Calculations on rhombohedral Zn₅Sn (space group R32) with revPBE yield a mean atomic volume of 19 Å³/atom.

Calculations on sphalerite-type CdSe (ε_biax = -1% in the (001) plane) with PBEsol yield a mean atomic volume of 28 Å³/atom. Experiment gives unstrained CdSe (P63mc) a volume of 28.05 Å³/atom (diffraction).

Calculations on AgInSb2 (space group P-6m2) with MACE-MPA-0 (machine-learned potential) yield a mean atomic volume of 27 Å³/atom.

With PBEsol+D3, we obtain for trigonal Cd₄Zn₂S₅Te (space group P3m1) (at 2 GPa) a mean atomic volume of 23 Å³/atom.